| Formula | Symmetry | Case | Theory | Remark | Result | experimental value |
|---|---|---|---|---|---|---|
| Cu3AsS4 | P-43m | - | HSE | - | computed band-gap energy 0.00 eV | Cu3AsS4 (phase not stated): band gap 1.24 eV (298 K) |
| La2IrAu3Ga4 | P-4m2 | neutral Ga vacancy (site 1 of 3), 30-atom cell | BEEF-vdW | - | density of states within about 0.4 eV of the Fermi energy 0.626 states/eV per atom | - |
| Mg4Au3Bi | R-3m | - | MACE-MPA-0 (machine-learned potential) | - | bulk modulus B0 56 GPa | - |
| LaAu4ZnAl2 | R-3m | Cu substituting for Zn, 1 in 4 | r²SCAN | - | substitution energy 0.13 eV | - |
| ordered Sr0.5Ca1.5Ge | Pmc2_1, orthorhombic | - | GGA-PBEsol | - | computed band-gap energy 0.34 eV | - |
| NiSi | P4/mmm, tetragonal | - | r²SCAN | - | average volume per atom 10.9 Å3/atom | NiSi (Pnma): volume 12.15 Å³/atom (diffraction) |
| ZnAuGe | F-43m, cubic | Hg atom occupying an Au lattice site (Hg_Au), substituted fraction x = 1/8 | r2SCAN+rVV10 | doubtful: it includes the strain energy of another functional's geometry | substitution energy 0.90 eV | - |
| FrMnF3 | Pm-3m | Cr substituting for Mn, 1 in 6 | MGGAC | - | net spin magnetisation per cell 1.022 μ_B; maximum local spin moment 4.637 μ_B | - |
| 1T-TaS2 | - | La atom occupying a Ta lattice site (La_Ta), substituted fraction x = 1/9 | HSE06+D3(BJ) | - | density of states within about 0.4 eV of the Fermi energy 0.323 states/eV per atom | - |
| KHg2AlS4 | I222 | neutral K interstitial, 32-atom cell, from the pure elements | LDA | doubtful: it includes the strain energy of another functional's geometry | defect formation enthalpy ΔHf -0.84 eV | - |
| Cd3Zn5Se4Te4 | R3m | - | HSE | - | computed maximum bandgap in the neighbourhood of the Fermi energy 0.951 eV; computed highest occupied to lowest unoccupied eigenvalue gap 0.951 eV | - |
| ordered In0.25Al0.75N | R3m, rhombohedral | - | HSE | - | computed smallest direct gap 2.532 eV | - |
| ordered TaW0.75Mo0.25 | Pmmm, orthorhombic | neutral vacancy on the W sublattice (V_W) (site 2 of 2), supercell of 32 atoms | HSE | doubtful: the average over energy may be far from the value at the Fermi level itself, and can even change the other way | density of states within about 0.4 eV of the Fermi energy 0.717 states/eV per atom | - |
| MnAg2SiS4 | I-42m, tetragonal | - | WC | - | maximum local spin moment 4.154 μ_B | - |
| AgBa2O4 | I4/mmm, tetragonal | (001) face, film thickness 19.3 Å | r2SCAN+rVV10 | - | work function Φ 3.59 eV | - |
| TiMn2Se4 | P-1, triclinic | - | MS-PBEl | - | magnetization M 1.43 Bohr magnetons per atom | - |
| RbBr2Cl | Cm, monoclinic | (010) face, film thickness 5.1 Å | GGA-PBEsol | - | average nearest-neighbour interatomic distance 2.643 angstrom; separation of the closest pair of atoms 2.458 angstrom | - |
| GeSi7 | R3m | - | MS-PBEl | - | computed maximum bandgap in the neighbourhood of the Fermi energy 0.905 eV; computed highest occupied to lowest unoccupied eigenvalue gap 0.905 eV | - |
| RbCl2F | Cm | - | GAM | doubtful | mh* (harmonic average over directions) 4.311 m_e | - |
| AlPdCaSi2 | I-4m2, tetragonal | (100) face, film thickness 4.1 Å | r²SCAN | - | computed band-gap energy 0.00 eV | - |
| Sc6IrAg5 | Cmmm | (010) surface, 21.4 Å film | GGA-PBEsol | - | density of states within about 0.2 eV of the Fermi energy 0.839 states/eV per atom | - |
| Co2YLa | Amm2, orthorhombic | (010) face, film thickness 4.0 Å | WC | - | spin polarization ratio near the Fermi energy -44.17 %; maximum local spin moment 1.168 μ_B | - |
| Al3Zn3Hf2 | Pmmm, orthorhombic | Ni atom occupying a Zn lattice site (Ni_Zn) (next to 4 Al, 4 Hf and 4 Zn), substituted fraction x = 1/12 | GGA-PBEsol | doubtful: the average over energy may be far from the value at the Fermi level itself, and can even change the other way | density of states within about 0.4 eV of the Fermi energy 0.320 states/eV per atom | - |
| IrFeO4 | I4_1md, tetragonal | - | r²SCAN | - | lattice parameter a 6.211 angstrom; lattice parameter c 6.031 angstrom | - |
| AlLi2BS4 | I-4, tetragonal | - | r²SCAN | - | lattice parameter a 5.476 angstrom; lattice parameter c 9.263 angstrom | - |
| Ir2K3O6 | R-3, rhombohedral | neutral vacancy on the Ir sublattice (V_Ir) (site 1 of 3), supercell of 44 atoms | optB88-vdW | - | net spin magnetisation per cell 3 μ_B | - |
| Ag2Pd7Ca3 | C2/m, monoclinic | neutral vacancy on the Pd sublattice (V_Pd) (6-fold site), 36-atom simulation cell, with respect to the elemental phases | AM05 | doubtful: it includes the strain energy of another functional's geometry | defect formation enthalpy ΔHf 1.84 eV | - |
| PtCo4Ir2 | C2, monoclinic | - | r²SCAN | - | computed band-gap energy 0.00 eV | - |
| MgY2Sc | P4mm | neutral Y vacancy (next to 4 Sc and 8 Y), 32-atom cell | r2SCAN+SOC | - | density of states within about 0.4 eV of the Fermi energy 1.354 states/eV per atom | - |
| ZrSiC2 | P3m1, trigonal | neutral vacancy on the C sublattice (V_C) (site 4 of 8), supercell of 48 atoms | GGA-PBEsol | - | average outward displacement of the defect's nearest neighbors -0.125 angstrom; maximum atomic displacement in the host lattice 0.137 angstrom | - |
| Co3RhRu2 | P3m1, trigonal | (11-20) face, film thickness 6.6 Å | r²SCAN | doubtful | work function Φ 4.43 eV | - |
| Tl2ZnMgCs2F8 | Amm2, orthorhombic | - | r²SCAN | doubtful | conduction-band effective mass 0.61 m_e | - |